Simulation summary

fluorite-type LaH2 (Fm-3m) | PET-OMat-S (machine-learned potential) | cell volume per atom 15.1 Å³ per atom [lab value: volume 15.09 Å³/atom (diffraction)]
zinc-blende InP (F-43m), +2% biaxial strain in the (110) plane | PBE0@PBE | computed band gap Eg 1.65 eV [lab value: unstrained InP (zincblende, F-43m): band gap 1.34 eV (300 K, direct)]
Pd (Fm-3m), +2.4% uniaxial strain along [001] | LDA | density of states within about 0.2 eV of the Fermi energy 2.128 states/eV per atom | ⟨vF⟩ 3.003 10⁵ m/s | ħω_p (directional average) 7.477 eV | in-plane Drude plasma frequency 7.486 eV | intraband plasma frequency ωp (E ∥ c) 7.459 eV | ρ0λ averaged over transport directions 3.987 10⁻¹⁶ Ω m² [lab value: unstrained Pd (Fm-3m): plasma energy 6.5 eV (crystalline, Drude range up to 0.16 eV, damping 0.16 eV, optical), plasma energy 5.46 eV (Drude fit by eye to infrared optical constants)]
zinc-blende boron arsenide, ε_biax = +1.5% in the (001) plane | PBE+D3(BJ) | directionally averaged hole effective mass (harmonic mean) 0.225 m_0 | strain energy Es 5.708 meV/atom | mean in-plane stress σ∥ (positive = tensile) 4.367 GPa